Crystal  Symmetry  Case  Method  Remark  Result  observed
CsRbOsO4  I-4  I-4 atomic arrangement with 100% mixed pairs  HSE  -  cell length a 6.751 Å; unit-cell parameter c 8.553 Å; volumetric mass density 4.026 g/cc; mean nearest-neighbour distance 2.109 Å  -
Sr2NiO2Cl2  I4/mmm  spin-unpolarized  GGA-PBEsol  -  cell length a 3.852 Å; unit-cell parameter c 16.02 Å; volumetric mass density 4.707 g/cc; mean nearest-neighbour distance 2.403 Å  Sr2NiO2Cl2 (I4/mmm): a = 4.039 Å (295 K, synchrotron powder XRD)
Mg6SnO8  Fm-3m  -  r²SCAN  -  cell length a 8.523 Å; volumetric mass density 4.212 g/cc; mean nearest-neighbour distance 2.090 Å  -
La4Ag5Au  Amm2  -  r²SCAN  -  cell length a 4.778 Å; lattice constant b 3.803 Å; unit-cell parameter c 28.89 Å; volumetric mass density 8.173 g/cc; mean nearest-neighbour distance 2.947 Å  -
PtAgO2  P2/m  -  r²SCAN  -  cell length a 6.243 Å; lattice constant b 3.099 Å; unit-cell parameter c 6.371 Å; volumetric mass density 10.20 g/cc; mean nearest-neighbour distance 2.063 Å; conventional-cell β 117.8 °  -
Ba2CoPtN  P4/mmm  P = 2 GPa  GGA-PBEsol  -  cell length a 5.538 Å; unit-cell parameter c 3.464 Å; volumetric mass density 8.480 g/cc; mean nearest-neighbour distance 2.454 Å; shortest center-to-vertex distance in the Co coordination polyhedron 1.732 Å; maximum first-shell bond length around cobalt 1.732 Å  -
α-B2O3  -  -3% strain applied along the [0001] axis  r²SCAN  -  cell length a 4.355 Å; unit-cell parameter c 8.104 Å; volumetric mass density 2.606 g/cc; mean nearest-neighbour distance 1.368 Å; shortest center-to-vertex distance in the B coordination polyhedron 1.367 Å; maximum first-shell bond length around boron 1.374 Å  unstrained B2O3 (B2O3-I (hexagonal), P3121): density = 2.56 g/cm³; unstrained B2O3 (P3121): a = 4.336, c = 8.34 Å
WReS2Te2  Cm  P = 2 GPa  r2SCAN+D3(BJ)  -  cell length a 26.72 Å; lattice constant b 3.245 Å; unit-cell parameter c 5.851 Å; volumetric mass density 9.215 g/cc; mean nearest-neighbour distance 2.487 Å; shortest center-to-vertex distance in the Te coordination polyhedron 2.636 Å  -
Hf4Pt3Au  Pm  -  r²SCAN  -  cell length a 5.462 Å; lattice constant b 4.297 Å; unit-cell parameter c 6.807 Å; volumetric mass density 16.38 g/cc; mean nearest-neighbour distance 2.752 Å; conventional-cell β 108.3 °  -
WSe3O12  C2  -2% strain applied along the [001] axis  HSE  -  cell length a 9.575 Å; lattice constant b 7.951 Å; unit-cell parameter c 4.479 Å; volumetric mass density 6.744 g/cc; mean nearest-neighbour distance 1.777 Å; shortest center-to-vertex distance in the O coordination polyhedron 1.726 Å  -
CSe2  P4_2/mnm  P = 6 GPa  r2SCAN+D3(BJ)  doubtful  cell length a 4.869 Å; unit-cell parameter c 5.467 Å  -
Sn2Si5C4Ge3  R3m  at 1 GPa  r²SCAN  -  cell length a 3.194 Å; unit-cell parameter c 78.45 Å; volumetric mass density 4.628 g/cc; mean nearest-neighbour distance 2.097 Å  -